{"formula": "ZrTiSi2", "sg": "Pmn21", "case": "(100) surface, 3.7 Å film", "xc": "PBEsol", "vacuum work function [eV]": 4.1}
{"formula": "Sc2S2Se", "sg": "I-4m2", "case": "(100) surface, 7.5 Å film", "xc": "r2SCAN+D3(BJ)", "theoretical band gap [eV]": 0.7}
{"formula": "In3PAsSb", "sg": "P3m1", "case": "(11-20) facet, 8.7 Å thick film", "xc": "HSEsol", "theoretical band gap [eV]": 1.5}
{"formula": "NaSnP", "sg": "Cmc21", "case": "Ge substituting for P, under +1% of biaxial strain in the (10-10) plane (on the ordered crystal's own axes), 1 in 8", "xc": "PBE", "substitutional energy [eV]": 1.2}
{"formula": "AlRhCo", "sg": "P3m1", "case": "(11-20) facet, 6.7 Å thick film", "xc": "AM05", "density of states within about 0.2 eV of the Fermi energy [states/eV per atom]": 1.124, "spin polarization near EF [%]": -47.30, "highest spin magnetic moment among all atomic sites [μ_B]": 1.478}
{"formula": "PdPt3Si2", "sg": "Amm2", "case": "neutral point defect Pd_Pt (site 1 of 4), 36-site supercell", "xc": "PBEsol", "mean outward NN displacement Δr around the defect [angstrom]": -0.013, "largest displacement of a host atom [angstrom]": 0.041}
{"formula": "ScBiSb2Te6", "case": "Pb substituting for Sb (site 1 of 2) in a sheet, 1 in 4", "xc": "PBE", "remark": "doubtful: the moment doesn't fit the electron count, so bands are partly filled on this k-mesh", "total spin moment per cell [μ_B]": 0.577, "highest spin magnetic moment among all atomic sites [μ_B]": 0.068}
{"formula": "Ru2GeSi", "sg": "P2_1", "case": "(1 0 0) facet, 19.2 Å thick film", "experiment": "bulk RuSi0.5Ge0.5 (alloy, P213): band gap = 0.2 eV (electrical transport)", "xc": "PBE", "theoretical band gap [eV]": 0.0}
{"formula": "Zn5S3Se2", "sg": "Cm", "case": "point defect I_S (site 2 of 3), on 1 of 9 sublattice sites", "xc": "r2SCAN", "theoretical widest gap in the density of states around EF [eV]": 1.908, "theoretical occupied-unoccupied gap [eV]": 0.000}
{"formula": "Al10MoW", "sg": "P312", "xc": "PBE", "bulk modulus B0 [GPa]": 122}
{"formula": "AlGaInAs3", "sg": "Imm2", "case": "(0 1 0) facet, 4.1 Å thick film", "xc": "LDA", "conduction band minimum below the vacuum level [eV]": 4.0}
{"formula": "GeSi2N4", "sg": "Cc", "case": "neutral point defect Cu_i, 28-site supercell, all Δμ = 0 relative to the elemental phases", "xc": "TPSS", "remark": "doubtful: it includes the strain energy of another functional's geometry", "formation energy E_f [eV]": 7.1}
{"formula": "claudetite (diarsenic trioxide)", "case": "freestanding sheet, 1 layer thick", "experiment": "bulk As2O3 (monoclinic, P21/c): band gap = 4.0 eV", "xc": "LDA", "theoretical band gap [eV]": 4.1}
{"formula": "MnSbS3", "sg": "R-3", "case": "neutral point defect S_Sb, 30-site supercell", "xc": "r2SCAN+rVV10", "remark": "doubtful", "total spin moment per cell [μ_B]": 0.250, "highest spin magnetic moment among all atomic sites [μ_B]": 3.217}
{"formula": "AlAuS3", "sg": "Cc", "case": "(0 1 0) facet, 22.5 Å thick film", "xc": "PET-OMat-S (machine-learned potential)", "surface energy [J/m²]": 0.1}
{"formula": "AlIn2Sc2N5", "sg": "R3m", "case": "neutral point defect Al_Sc (site 2 of 2), 40-site supercell", "xc": "PBEsol", "mean outward NN displacement Δr around the defect [angstrom]": -0.075, "largest displacement of a host atom [angstrom]": 0.076}